1. calcia, biaxially strained by -2% in the (110) plane: DFT-LDA mean atomic volume 12.8 A^3/atom; vs experiment: unstrained CaO (Fm-3m): volume = 13.94 Å³/atom (298 K, diffraction)
2. diyttrium carbide electride [No. 166], biaxially strained by +0.8% in the (0001) plane: PET-OMAD-S (machine-learned potential) frequency of the lowest Γ-point optical mode (negative values denote imaginary frequencies) 127.7 cm⁻¹
3. rhombohedral FeRbF6 [No. 166], at the lattice parameters of RbRuF6: DFT-LDA highest spin moment of any atom 2.304 μ_B
4. RbK2ScBr6 [R3]: r2SCAN meta-GGA calculated density 3.019 g/cm3, mean nearest-neighbor separation 2.855 Å, unit cell dimension a 7.998 Å, length of lattice vector c 20.50 Å, avg. NN distance at the Sc site (6 neighbors) 2.669 Å